Calculations on SrS₆ (C2/c, No. 15) with r²SCAN yield an effective mass of electrons of 1.06 mₑ.
Calculations on a CaMnF₆(0 1 0) slab (C2/m, No. 12) (5.7 Å film) with r²SCAN yield a VBM depth below vacuum of 8.6 eV.
Calculations on the (10-11) surface of Yb5Si3 (P63/mcm) (11.9 Å film) with MS-PBEl (remark: doubtful: it includes the strain energy of another functional's geometry) yield a surface energy σ of 0.6 J/m2.
Calculations on the (101) surface of Ca5Pd4Ag (P4/mmm) (6.9 Å film) with HISS yield a vacuum work function of 3.1 eV.
With PET-OMAD-S (machine-learned potential), we obtain for CsLiMgS₂ (I-4m2, No. 119) an average volume per atom of 24 Å^3/atom.
With MACE-MPA-0+D3(BJ) (machine-learned potential), we obtain for Cs₂VF₂Br₄ (I4/mmm, No. 139) (remark: doubtful: it relaxed to a cell whose proportions differ from the given one's by over 8%) a highest zone-center phonon frequency of the computed cell of 610.5 cm^-1.
With r²SCAN, we obtain for a neutral Cs vacancy (next to 6 F) in Cs4HF3 (Pm-3m) (32-atom cell, from the pure elements) an E_form of 3.7 eV.
Calculations on AuSn₂ (C2/c, No. 15) with r2SCAN+SOC (remark: doubtful: it includes the strain energy of another functional's geometry) yield a ΔE_f of 0.0 eV per atom. As measured, AuSn2 (Pbca) has a formation enthalpy of -0.1472 eV/atom (solution calorimetry).
Calculations on the (110) surface of zinc-blende InP (F-43m) (14.5 Å film) with HSE12s yield an E_vac − E_CBM of 3.9 eV. Measurements on it find an electron affinity of 4.4 eV ((110) face, derived from the photoelectric threshold).
With GGA-PBEsol, we obtain for V_In⁰ in In₂GaAlP₄ (Amm2, No. 38) (32-atom cell) a calculated maximum gap around the Fermi energy of 0.888 eV and a calculated highest occupied to lowest unoccupied eigenvalue gap of 0.000 eV. In experiments on undoped Al0.25Ga0.25In0.5P (alloy, F-43m), the band gap is 2.25 eV (disordered alloy, at direct-indirect crossover composition).
With LDA, we obtain for a HfPt₃Pd₄(1 0 0) slab (Immm, No. 71) (9.8 Å film) (remark: doubtful: it includes the strain energy of another functional's geometry) a surface energy σ of 2.5 J/m2.
Calculations on C_N (next to 5 Ta) in Ta₅MoN₆ (P31m, No. 157) (1 in 18) with r²SCAN yield a cell length a of 5.205 Å, a cell length c of 5.788 Å, an average distance from the dopant site to its 5 nearest neighbors of 2.134 Å and a change in cell volume per atom of 0.227 %.
Calculations on a Sr₂Au₂Bi(1 1 0) slab (Cmmm, No. 65) (4.5 Å film) with PET-OMat-S (machine-learned potential) yield a surface energy σ of 0.6 J/m2.
With LDA, we obtain for a Nb₂MoNi(1 1 0) slab (P4/mmm, No. 123) (9.1 Å film) (remark: doubtful) an electronic density of states near the Fermi level (within about 0.2 eV) of 0.922 states/eV per atom.
Calculations on Sc3AuGa2 (P4/mmm) with SOGGA yield a ΔE_f of -0.7 eV per atom.
Calculations on Pb_Ga (site 1 of 3) in Mg₂PdGa₈ (Cmmm, No. 65) (1 in 24) with GGA-PBEsol yield an electronic density of states near the Fermi level (within about 0.4 eV) of 0.366 states/eV per atom.
Calculations on a SrAg₄Ge₂(1 0 0) slab (Cmmm, No. 65) (4.4 Å film) with GGA-PBEsol yield a vacuum work function of 3.7 eV.
Calculations on a BaAg₃Sb₂(1 0 0) slab (C2/m, No. 12) (7.9 Å film) with HISS yield a calculated bandgap energy of 0.0 eV.
With vdW-DF-C09, we obtain for a (101) slab of MgZr₂Au₃ (about 12 Å thick ({301} on the underlying tetragonal axes), with Ag for the outermost Au) a vacuum work function of 3.6 eV.
With GGA-PBEsol, we obtain for a sheet of InAlSe3 (remark: doubtful) a VBM depth below vacuum of 6.2 eV.
Calculations on a neutral Si vacancy in Fe6CoSi (P4/mmm) (32-atom cell) with r²SCAN yield an electronic density of states near the Fermi level (within about 0.4 eV) of 0.493 states/eV per atom, a spin polarization ratio near the Fermi energy of -29.98 %, a net magnetic moment of the simulation cell (spin only) of 69.3 μ_B and a maximum spin magnetic moment on a single atom of 2.929 μ_B.
With LDA+SOC, we obtain for a Sc₃CoIn₂(1 1 0) slab (P4/mmm, No. 123) (4.5 Å film) a magnetization M of 0.0 μB/atom.
Calculations on Er_Nb (12-fold site) in Nb₅Te₄ (I4/m, No. 87) (20% Er) with GGA-PBEsol yield a cell length a of 10.57 Å, a cell length c of 3.578 Å, an average distance from the dopant site to its 12 nearest neighbors of 3.125 Å and a change in cell volume per atom of 4.340 %.
Calculations on V_Cl⁰ in LiCl (lithium chloride) (P6₃/mmc, No. 194) (48-atom cell) with GGA-PBEsol yield an avg. 1NN radial relaxation around the defect (+ outward, − inward) of -0.016 Å and a largest atomic shift in the host crystal of 0.022 Å.